compound & space group & case & method & remark & volume [Å³/atom] & measured \\
\hline
galena (PbS) & - & +3% uniaxial strain along [110] & PBE & - & 27.4 & unstrained PbS (Fm-3m): volume = 25.91 Å³/atom (150 K, diffraction) \\
MgLaAlO4 & I4mm & - & r2SCAN & - & 12.0 & - \\
MoTiSe$_{2}$S$_{2}$ & P$\bar{6}$m2, no. 187 & - & PBE+D3(BJ) & - & 19.0 & - \\
FeB-type CuLa & - & - & PET-OMat-S (machine-learned potential) & doubtful: it relaxed to a cell whose proportions differ from the given one's by over 8% & 24.8 & - \\
wurtzite AlN & P6$_{3}$mc, no. 186 & - & r2SCAN & - & 10.4 & volume = 10.43 Å³/atom (diffraction) \\
CoPtNi & Imm2 & - & MACE-MPA-0 (machine-learned potential) & - & 12.7 & - \\
AgLiF$_{4}$ & P2$_{1}$/c, no. 14 & - & PBEsol & - & 13.4 & - \\
ordered Hf$_{0.25}$Zr$_{0.75}$O$_{2}$ & Pmmm, no. 47 & - & SevenNet-l3i5 (machine-learned potential) & - & 11.3 & - \\
MnRuO$_{4}$ & Pmmm, no. 47 & -1% biaxial strain in the (001) plane & PBEsol & - & 9.6 & - \\
BiSbTe$_{3}$ & P2$_{1}$/m, no. 11 & -0.5% biaxial strain in the (001) plane & PBE+D3(BJ) & - & 32.7 & - \\
MgSnO$_{2}$ & P4mm, no. 99 & - & rev-vdW-DF2 & - & 18.0 & - \\
Fe & Fm$\bar{3}$m, no. 225 & - & PBEsol & doubtful & 10.0 & volume = 11.58 Å³/atom (diffraction) \\
Mg2SnSiN4 & I-4 & +3% biaxial strain in the (100) plane & MACE-MPA-0+D3(BJ) (machine-learned potential) & - & 12.5 & - \\
CuAl$_{2}$ & P$\bar{3}$m1, no. 164 & - & revPBE & - & 14.9 & CuAl2 (I4/mcm): volume = 14.96 Å³/atom (diffraction) \\
RuSrO$_{3}$ & I4/mcm, no. 140 & -1.2% uniaxial strain along [100] & SevenNet-0 (machine-learned potential) & - & 12.5 & unstrained RuSrO3 (Pnma): volume = 12.08 Å³/atom (diffraction) \\
NiCoPAs & Pmm2, no. 25 & at 4 GPa & r2SCAN & - & 12.6 & - \\
Te$_{2}$MoSe$_{9}$ & Cmmm, no. 65 & - & PBE & - & 38.2 & - \\
LiH & P6$_{3}$/mmc, no. 194 & - & PBE & - & 9.5 & LiH (Fm-3m): volume = 8.16 Å³/atom (diffraction) \\
Zn$_{4}$CdAu$_{2}$Pt & R$\bar{3}$m, no. 166 & - & MACE-MPA-0 (machine-learned potential) & - & 16.3 & - \\
SiO$_{2}$ & P6$_{5}$22, no. 179 & - & non-SCC DFTB (tight binding) & - & 17.2 & SiO2 (P3121): volume = 12.58 Å³/atom (diffraction) \\
HgK$_{6}$Te$_{4}$ & P6$_{3}$mc, no. 186 & - & PBE & - & 41.8 & - \\
TaTi3Si4 & Pmmm & +4.5% biaxial strain in the (001) plane & r2SCAN & - & 15.4 & - \\
Ru$_{3}$LaSiSb & P$\bar{6}$m2, no. 187 & +1.6% uniaxial strain along [1-100] & PET-OMAD-S (machine-learned potential) & - & 18.1 & - \\
Ge$_{3}$P$_{4}$ & P6$_{3}$/m, no. 176 & - & PET-OMAD-S (machine-learned potential) & - & 22.8 & - \\
InGaAl2S6 & P-3m1 & - & LDA & - & 19.5 & - \\
ordered AlSe$_{0.75}$S$_{0.25}$ & P3m1, no. 156 & - & r2SCAN+D3(BJ) & - & 24.1 & - \\
ordered TiSi$_{0.5}$Ge$_{0.5}$ & C2/m, no. 12 & - & PBE & - & 15.4 & - \\
ordered In$_{0.5}$Ga$_{1.5}$O$_{3}$ & Cm, no. 8 & +1.6% uniaxial strain along [001] & GFN1-xTB (tight binding) & - & 11.9 & - \\
ZnSiO$_{3}$ & C2/m, no. 12 & - & rigid-ion Morse (force field) & doubtful: it relaxed to a cell whose proportions differ from the given one's by over 8% & 10.8 & ZnSiO3 (C2/c): volume = 11.05 Å³/atom (diffraction) \\
AlGa$_{2}$As$_{3}$ & Imm2, no. 44 & - & GFN1-xTB (tight binding) & - & 23.2 & - \\
MoNi4 & I4/m & - & SevenNet-0 (machine-learned potential) & - & 11.7 & volume = 11.66 Å³/atom (diffraction) \\
B6N5P & P-6m2 & at 4 GPa & rev-vdW-DF2 & - & 9.4 & - \\